DFT results

With WC, we obtain for ErPtBi [F-43m] (+1% biaxial strain in the (001) plane) (remark: doubtful: the run may have ended in a false, metastable or unconverged electronic or spin state) a DOS near E_F (about ±0.2 eV) of 6.088 states/eV per atom, an average Fermi velocity of 0.376 10⁵ m/s, a spin polarization around the Fermi energy of -94.33 % and a largest on-site spin moment of 2.567 Bohr magnetons.
Calculations on ZrTa₂CN₂ [I4mm] with DFT-r2SCAN yield a formation energy from the elements of -1.21 eV per atom.
Calculations on CaC2N2Se2 [C2/c] (+3.6% uniaxial strain along [010], other dimensions held) with DFT-r2SCAN (remark: without LO-TO splitting) yield a highest-frequency Γ mode without LO–TO splitting of 2065 cm-1.
With DFT-PBEsol, we obtain for Cd8S2Te5Se [P1] a maximum zone-centre vibrational frequency of the computational cell of 263.9 cm-1, an energy relative to the composition-weighted average of Cd₄SSe₃ and Cd₄STe₃ in their Pmn21 forms of 2.699 meV per atom and a hole conductivity effective mass (directional harmonic mean) of 0.201 mₑ.
Calculations on TaNbWMo [I4/mmm] with HSE12s yield a bulk elastic modulus of 254 GPa.
With DFT-PBEsol, we obtain for LiAlSe2 [I-42d] an average volume per atom of 22.9 Å³/atom.
With DFT-r2SCAN, we obtain for CsKSe [P4/nmm] an average volume per atom of 40.1 Å³/atom.
With DFT-PBEsol, we obtain for Sc₃Ru₂Si [P4/mmm] (lattice parameters set to Sc₃Ru₂Ga values) a ρ(300 K) of 9.3 μΩ·cm.
Calculations on Mg3BN3 [P63/mmc] with DFT (LDA) (remark: without LO-TO splitting) yield a highest-frequency Γ mode without LO–TO splitting of 1846 cm-1.
Calculations on ZrO2 [P42/nmc] (-2% uniaxial strain along [001]) with PET-MAD-S 1.6+D3(BJ) (machine-learned potential) yield an average volume per atom of 11.0 Å³/atom. Experimentally, unstrained ZrO2 (P42/nmc) has a volume of 11.16 Å³/atom (diffraction).
Calculations on MgLaYAl [F4̄3m] with N12-SX yield a DOS near E_F (about ±0.2 eV) of 0.392 states/eV per atom and an average Fermi velocity of 4.870 10⁵ m/s.
Calculations on Al5Si [P-62m] with DFT-r2SCAN yield a ρ(300 K) of 5.2 μΩ·cm.